With HSE06+D3, we obtain for Bi2Te2S (R-3m) a calculated least direct gap of 0.44 eV, a density of 7.94 g/cm³ and an energy above competing phases of -5 meV/atom. In experiments on it, the band gap is 0.22 eV (polycrystal, from the Seebeck coefficient against temperature) and the density is 7.4 g/cm³ (tetradymite, specific gravity of mineral).

Calculations on BaTa2O6 (P-31m) with PBEsol, at 300 K with vibrations yield a volume at 300 K with vibrations by PBEsol of 15.52 Å³ per atom.

Calculations on BaTl4 (C2/m) with r²SCAN yield a volume of 32.3 Å³/atom. When BaTl4 (C2/m) is measured, the volume is 30.98 Å³/atom (293 K, diffraction).

Calculations on Zr3Si2 (P4/mbm) with PBEsol yield a formation energy of -0.96 eV/atom. When it is measured, the formation enthalpy is -92 kcal/mol (tetragonal).

With r²SCAN, we obtain for CsLiO (P21/c) a net magnetic moment of 0.00 μB/atom.

Calculations on Y3Sb5O12 (I-43m) with r²SCAN yield a formation energy of -2.41 eV/atom.

Calculations on BaAsS3 (P21/c) with r2SCAN+rVV10 yield a density of 3.77 g/cm³, an energy above competing phases of 6 meV/atom and a cohesive energy of 4.08 eV/atom.

With r2SCAN+rVV10, we obtain for YCoC2 (Amm2) a formation energy of -0.40 eV/atom.

With r²SCAN, we obtain for CuAl2O4 (P-1) a largest atomic moment of 0.66 μB, a magnetisation of 0.00 T and a lead of parallel spins over the best other order of -14 meV per magnetic atom.

With r2SCAN+rVV10, we obtain for Si4Se3 (R-3) a volume of 24.1 Å³/atom.

With HSE06, we obtain for K2Pb2Nb4O13 (Amm2) a calculated least direct gap of 3.89 eV and a calculated band gap with spin-orbit coupling of 3.18 eV.

Calculations on KNa3Ra2 (P63/mmc) with PBEsol yield a logarithmic mean energy of the phonons that couple of 5.2 meV and a product of λ and the phonons' mean square energy of 13 meV².